Within PBE+D3(BJ), tetragonal Bi$_2$O$_2$Se (I4/mmm, No. 139) (+4.5% uniaxial strain along [001]) (remark: without LO-TO splitting) is found to have a top optical phonon of 443 cm⁻¹.
Within PET-MAD-S 1.6 (machine-learned potential), trigonal B$_2$AlP$_2$As (P3m1, No. 156) (-1.2% uniaxial strain along [0001]) (remark: without LO-TO splitting) is found to have a top optical phonon of 765 cm⁻¹.
When SnO2 (P42/mnm) is measured, the highest zone-centre phonon is 781 cm⁻¹ (Raman). trigonal SnO$_2$ (P$\bar{3}$m1, No. 164) was studied in PBE+D3(BJ) (remark: without LO-TO splitting), where its top optical phonon equals 487 cm⁻¹.
AuTlTe2 (I-4m2) was studied in MACE-MPA-0 (machine-learned potential) (remark: without LO-TO splitting), where its top optical phonon equals 112 cm⁻¹.
In experiments on unstrained LiH (Fm-3m), the highest zone-centre phonon is 592 cm⁻¹ (zone-centre TO phonon). cubic LiH (Fm$\bar{3}$m, No. 225) (-3% biaxial strain in the (111) plane) was studied in PBEsol (remark: without LO-TO splitting), where its top optical phonon equals 689 cm⁻¹.
Experiment gives InAgTe2 (I-42d) a highest zone-centre phonon of 168 cm⁻¹ (far-infrared reflectivity). tetragonal InAgTe$_2$ (P$\bar{4}$m2, No. 115) was studied in PBE (remark: without LO-TO splitting), where its top optical phonon equals 164 cm⁻¹.
Within PET-MAD-S 1.6 (machine-learned potential), a two-dimensional (2D) nanosheet of WSe$_2$ (on the lattice of PtSe2) (remark: without LO-TO splitting) is found to have a top optical phonon of 234 cm⁻¹.
Within PET-OMat-S (machine-learned potential), GeHf2N4 (Pm) (remark: without LO-TO splitting) is found to have a top optical phonon of 854 cm⁻¹.
Within PET-OMat-S+D3(BJ) (machine-learned potential), ZnHgI4 (P-4m2) (+2.4% biaxial strain in the (001) plane) (remark: without LO-TO splitting) is found to have a top optical phonon of 187 cm⁻¹.
trigonal ordered ZnS$_{0.75}$Se$_{0.25}$ (P3m1, No. 156) (at 1.5 GPa) was studied in PBEsol (remark: without LO-TO splitting), where its top optical phonon equals 343 cm⁻¹.
cubic CdAu$_2$Y (Fm$\bar{3}$m, No. 225) was studied in AM05 (remark: without LO-TO splitting), where its top optical phonon equals 170 cm⁻¹.
Within MACE-MPA-0 (machine-learned potential), BaAl2TiO6 (R32) (remark: without LO-TO splitting) is found to have a top optical phonon of 769 cm⁻¹.
In the lab, InS (Pnnm) shows a highest zone-centre phonon of 317.6 cm⁻¹ (single crystal, 300 K, Raman scattering). tetragonal InS (I4/mcm, No. 140) was studied in PBEsol (remark: without LO-TO splitting), where its top optical phonon equals 331 cm⁻¹.
Within CHGNet 0.3.0 (machine-learned potential), tetragonal Hf$_3$MgSr$_4$O$_{10}$ (I$\bar{4}$m2, No. 119) (remark: without LO-TO splitting) is found to have a top optical phonon of 722 cm⁻¹.
tetragonal GaYN$_2$ (I4$_1$/amd, No. 141) (on the lattice of YInN2) was studied in MACE-MPA-0+D3(BJ) (machine-learned potential) (remark: without LO-TO splitting), where its top optical phonon equals 414 cm⁻¹.
tetragonal GeS$_2$ (P4$_2$/nmc, No. 137) (-4.5% biaxial strain in the (001) plane, other dimensions held) was studied in PBE+D3(BJ) (remark: without LO-TO splitting), where its top optical phonon equals 482 cm⁻¹.